At the DFT-r2SCAN level, HgAgS (space group C2/m) shows a lattice constant a of 6.228 Å, a lattice constant b of 6.306 Å, a lattice constant c of 7.777 Å, a density of 7.777 g/cm³ and a mean distance from Ag to its 2 nearest neighbours of 2.385 Å.
At the DFT-PBEsol level, a thin (010)-oriented layer of Zn<sub>2</sub>CuRh<sub>3</sub> (about 13 Å thick ({110} on the underlying cubic axes)) shows a lattice constant a of 4.193 Å, a lattice constant b of 5.893 Å, a mean distance to the nearest neighbour of 2.551 Å and a height between the outermost atoms of 10.85 Å.
At the DFT-r2SCAN level, Ru replacing Ir (RuIr) (site 1 of 2) in Al<sub>2</sub>NiIr<sub>2</sub>MnTi<sub>2</sub> (space group P-4m2) (1 in 8) shows a lattice constant a of 4.218 Å, a lattice constant c of 6.002 Å, a mean distance from the doped site to its 8 nearest neighbours of 2.553 Å and a change in volume per atom of -0.165 %.
At the DFT-r2SCAN level, P substituting for S (site 1 of 2) in Cd7S4Se3 (space group R3) (1 in 8) shows a lattice constant a of 10.41 Å, a lattice constant c of 9.640 Å, a mean distance from the doped site to its 6 nearest neighbours of 2.717 Å and a change in volume per atom of 0.125 %.
According to DFT-r2SCAN, Ge<sub>5</sub>Si (space group P-6m2) has a lattice constant a of 3.965 Å and a lattice constant c of 19.64 Å.
At the DFT-r2SCAN level, Hg substituting for In in LiInPb2O6 (space group R3) (1 in 4) shows a lattice constant a of 5.531 Å, a lattice constant c of 14.61 Å, a mean distance from the doped site to its 6 nearest neighbours of 2.292 Å and a change in volume per atom of 0.711 %.
According to DFT-r2SCAN, Pb replacing Ag (PbAg) in Ag<sub>2</sub>MgGeS<sub>4</sub> (space group Pmn2<sub>1</sub>) (12.5% Pb) has a lattice constant a of 7.676 Å, a lattice constant b of 7.149 Å, a lattice constant c of 6.693 Å, a mean distance from the doped site to its 4 nearest neighbours of 2.826 Å and a change in volume per atom of 2.604 %.
At the DFT-r2SCAN level, In replacing Sc (InSc) (site 2 of 2) in Sc<sub>6</sub>SiSe<sub>3</sub>S<sub>2</sub> (space group C2/m) (1 in 18) shows a lattice constant a of 6.623 Å, a lattice constant b of 11.43 Å, a lattice constant c of 6.689 Å, a mean distance from the doped site to its 6 nearest neighbours of 2.814 Å and a change in volume per atom of 1.894 %.
According to DFT-PBEsol, Sn<sub>3</sub>GaZn<sub>4</sub>Sr<sub>2</sub> (space group P-4m2) has a lattice constant a of 4.478 Å and a lattice constant c of 11.28 Å.
According to DFT-r2SCAN, B replacing Si (BSi) in ZrCaSi<sub>2</sub>O<sub>7</sub> (space group C2) (1 in 6) has a lattice constant a of 6.795 Å, a lattice constant b of 8.680 Å, a lattice constant c of 4.654 Å, a mean distance from the doped site to its 4 nearest neighbours of 1.486 Å and a change in volume per atom of -1.736 %.
Experimentally, Sr2BN2F (Pnma) has a = 9.891 Å (single crystal, single-crystal diffraction, on the paper's own axes). According to DFT-r2SCAN, Sr<sub>2</sub>BN<sub>2</sub>F (space group Pnma) has a lattice constant a of 9.866 Å, a lattice constant b of 3.907 Å and a lattice constant c of 10.20 Å.
According to r2SCAN+D3(BJ), As replacing Te (AsTe) (6-fold site) in Te<sub>4</sub>O<sub>9</sub> (space group R-3) (1 in 8) has a lattice constant a of 9.233 Å, a lattice constant c of 14.18 Å, a mean distance from the doped site to its 6 nearest neighbours of 1.834 Å and a change in volume per atom of -3.834 %.
At the DFT-r2SCAN level, AlMoNb<sub>2</sub>C<sub>2</sub> (space group P3m1) shows a lattice constant a of 3.089 Å and a lattice constant c of 19.02 Å.
According to DFT-r2SCAN, InIr<sub>2</sub>W (space group P4/mmm) has a lattice constant a of 2.868 Å and a lattice constant c of 7.696 Å.
According to DFT-r2SCAN, Pt replacing Pd (PtPd) in Al<sub>4</sub>PdIr<sub>3</sub>La<sub>2</sub> (space group P-4m2) (1 in 4) has a lattice constant a of 4.260 Å, a lattice constant c of 10.47 Å, a mean distance from the doped site to its 4 nearest neighbours of 2.483 Å and a change in volume per atom of -0.087 %.
At the DFT-r2SCAN level, Cl substituting for F in LaSF (space group Pnma) (1 in 8) shows a lattice constant a of 6.970 Å, a lattice constant b of 4.269 Å, a lattice constant c of 9.231 Å, a mean distance from the doped site to its 3 nearest neighbours of 2.912 Å and a change in volume per atom of 1.029 %.
As measured, Os2Th (Fd-3m) has a = 7.705 Å (MgCu2 type). According to DFT-r2SCAN, C15 Os<sub>2</sub>Th has a lattice constant a of 7.694 Å.
According to DFT-r2SCAN, Pb substituting for Al (site 3 of 7) in GaAl7P4As4 (space group Cm) (7.14% Pb) has a lattice constant a of 17.35 Å, a lattice constant b of 3.985 Å, a lattice constant c of 13.18 Å, a mean distance from the doped site to its 4 nearest neighbours of 2.704 Å and a change in volume per atom of 2.651 %.
At the DFT-HSE06 level, MgKSbCl<sub>6</sub> (space group P312) shows a lattice constant a of 6.748 Å and a lattice constant c of 6.945 Å.
At the DFT-r2SCAN level, Sn<sub>3</sub>Si<sub>5</sub>Ge<sub>8</sub> (space group R3m) shows a lattice constant a of 4.072 Å and a lattice constant c of 80.13 Å.
According to DFT-HSE06, Mn replacing Ga (MnGa) in GaN (space group P4<sub>2</sub>/mnm) (1 in 16) has a lattice constant a of 5.471 Å, a lattice constant c of 3.191 Å, a mean distance from the doped site to its 4 nearest neighbours of 1.974 Å and a change in volume per atom of 0.358 %.
At the DFT-r2SCAN level, Sb replacing Ge (SbGe) in Ba<sub>4</sub>GeTeI<sub>2</sub> (space group P2/m) (1 in 4) shows a lattice constant a of 8.693 Å, a lattice constant b of 4.990 Å, a lattice constant c of 8.742 Å, a mean distance from the doped site to its 6 nearest neighbours of 3.434 Å and a change in volume per atom of -0.409 %.
At the DFT-r2SCAN level, Co2AuSn4 (space group R-3m) shows a lattice constant a of 4.159 Å and a lattice constant c of 27.07 Å.
According to DFT-r2SCAN, As replacing Sn (AsSn) (site 2 of 6) in Sn<sub>3</sub>Ge<sub>4</sub> (space group P1) (1 in 12) has a lattice constant a of 4.290 Å, a lattice constant b of 9.582 Å, a lattice constant c of 10.45 Å, a mean distance from the doped site to its 4 nearest neighbours of 2.654 Å and a change in volume per atom of -0.590 %.
At the DFT-r2SCAN level, Al<sub>2</sub>In<sub>3</sub>P<sub>3</sub>Sb<sub>2</sub> (space group Cm) shows a lattice constant a of 14.02 Å, a lattice constant b of 4.232 Å and a lattice constant c of 10.34 Å.
According to DFT-r2SCAN, Al replacing In (AlIn) (site 1 of 3) in InAg<sub>2</sub> (space group P-6m2) (1 in 16) has a lattice constant a of 3.078 Å, a lattice constant c of 28.12 Å, a mean distance from the doped site to its 12 nearest neighbours of 2.977 Å and a change in volume per atom of -0.874 %.
At the DFT-r2SCAN level, Ni<sub>8</sub>Co (space group I4/mmm) shows a lattice constant a of 7.373 Å and a lattice constant c of 3.491 Å.
At the DFT-r2SCAN level, Cl replacing Se (ClSe) in Sc<sub>2</sub>SeS (space group P6<sub>3</sub>/mmc) (1 in 8) shows a lattice constant a of 3.720 Å, a lattice constant c of 12.61 Å, a mean distance from the doped site to its 6 nearest neighbours of 2.867 Å and a change in volume per atom of -0.122 %.
According to DFT-r2SCAN, Ga<sub>6</sub>ZrHf (space group P4/mmm) has a lattice constant a of 4.046 Å and a lattice constant c of 8.288 Å.
According to DFT-r2SCAN, SnAu<sub>4</sub>Sr (space group F-43m) has a lattice constant a of 8.023 Å.
At the DFT-r2SCAN level, Ba replacing La (BaLa) in LTO NiLa<sub>2</sub>O<sub>4</sub> (12.5% Ba) shows a lattice constant a of 5.434 Å, a lattice constant b of 12.74 Å, a lattice constant c of 5.488 Å, a mean distance from the doped site to its 9 nearest neighbours of 2.781 Å and a change in volume per atom of -0.554 %.
At the DFT-PBEsol level, a thin (10-10)-oriented layer of Ga<sub>2</sub>Pd<sub>2</sub>ScLa (about 12 Å thick) shows a lattice constant a of 4.432 Å, a lattice constant b of 6.841 Å, a mean distance to the nearest neighbour of 2.674 Å and a height between the outermost atoms of 10.25 Å.